{"compound": "r-BN", "system": "pressurized to 4.5 GPa", "method": "HSE", "calculated smallest direct gap [eV]": 6.168, "observed": "BN (hexagonal (layered), P63/mmc): smallest direct gap = 6.42 eV (film, 300 K, photocurrent excitation spectroscopy)"}
{"compound": "powellite (CaMoO4)", "system": "-1.5% [110] uniaxial strain", "method": "r²SCAN", "calculated band gap [eV]": 3.8, "observed": "unstrained CaMoO4 (tetragonal scheelite, I41/a): band gap = 3.79 eV (powder, UV-vis diffuse reflectance)"}